PBEsol (partly with r2SCAN force constants) + Boltzmann transport (3- and 4-phonon and isotope scattering) run on rutile GeO2 (remark: not checked against measurements) finished: phonon thermal conductivity normal to the c-axis at room temperature = 37.2 W/(m K), phonon thermal conductivity parallel to the c-axis at room temperature = 60.5 W/(m K) [experimental value: GeO2 (P42/mnm): thermal conductivity = 52.9 W/(m K) (film, 1100 nm, along c, 300 K, time-domain thermoreflectance)]
HSE06 on r2SCAN geometries run on amorphous InGaZnO4, O atom (neighbours Ga at 1.89 Å (which has 4 O), Ga at 1.92 Å (4 O), In at 2.20 Å (5 O), Zn at 2.20 Å (5 O); 2.54 Å from the defect) at an O vacancy (charge +2; the missing O was bonded to 3 In and 1 Ga; nearest metals Ga at 2.2 Å, In at 2.2 Å, In at 2.3 Å, In at 2.6 Å and Ga at 3.4 Å) (remark: such values missed their lab check; a learned potential made the glass) finished: ¹⁷O quadrupole coupling constant (C_Q) = 1.98 MHz, η_Q = 0.55
r2SCAN ΔSCF on r2SCAN+rVV10 geometries run on amorphous HfO2 with 6.7 OH groups/nm², surface Hf atom (bonded to 6 O, and to O of the adsorbate; 3.0 Å below the adsorbate-free surface's top heavy atom) beside intact adsorbed MeOH, adsorbed at a surface density of 0.84 × 10¹⁴ per cm² (remark: its lab check passed, but had no case like this; one small patch, and a learned potential made the glass; less sure for a transition metal in a compound) finished: Hf 4f7/2 relative binding energy (substrate line set to zero) = 0.40 eV, Hf 4f7/2 CLS in the initial-state approximation, relative to the substrate peak = 0.25 eV, Hf 4f7/2 core-level shift from the substrate line (final-state part only) = 0.15 eV
HSE06 hybrid DFT run on alpha-quartz SiO2 [P3221, No. 154], B–Ga defect pair (B_Si–Ga_Si), charge -1, spin 1/2, about C1 symmetry, nucleus: O with 1 B at 1.44 Å and 1 Si at 1.60 Å, 2.3 Å from the atom with the most spin finished: ¹⁷O HFC principal value A_ii (lowest in magnitude) = -4.49 MHz, intermediate-magnitude principal value of the ¹⁷O hyperfine tensor = -4.98 MHz, ¹⁷O principal hyperfine coupling constant (largest in magnitude) = -42.4 MHz, A_iso^core(¹⁷O) = 10.0 MHz
CCSD(T)//ωB97X-D3(BJ) run on gaseous WS3, name: tungsten trisulfide (remark: not checked against measurements; lacks the spin-orbit correction) finished: VDE of the anion = 4.28 eV
harmonic transition-state theory on rev-vdW-DF2 run on AlCl2F(ads) → AlCl2(ads) + F(ads) on Al-terminated Al3Ta(110) (remark: this method missed its lab check on barriers) finished: log10 k_fwd (s⁻¹) at 200 °C = 6.0, log10 k_fwd (s⁻¹) at 300 °C = 7.3, log10 k_fwd (s⁻¹) at 400 °C = 8.2, 300 °C reverse rate constant per site at unit coverages, log10(k/s⁻¹) = 12.9, log10 γ at 300 °C, γ = reaction probability per gas-surface collision = 0.0
r2SCAN meta-GGA run on an extra W atom in amorphous TaB2, relaxed from the largest voids, mean over sites (remark: a learned potential made the glass) finished: W Bader charge in the transition state for the lowest-barrier migration hop = 0.56 e, QTAIM atomic volume of W at the saddle point of the hop with the smallest migration barrier = 14.3 Å3, atomic magnetic moment of W at the saddle of the minimum-barrier hop = 0.0 Bohr magnetons, distance from W to its nearest atom at the easiest hop's saddle = 2.14 Å
r2SCAN meta-GGA run on nickel at the Σ19 (116)[1-10] symmetric tilt boundary of body-centered cubic Mo, substitutional at the most compressed Mo site, one solute per 0.61 nm² (remark: this method missed its lab check) finished: segregation energy relative to a substitutional site in bulk Mo (negative = favorable segregation) = -1.76 eV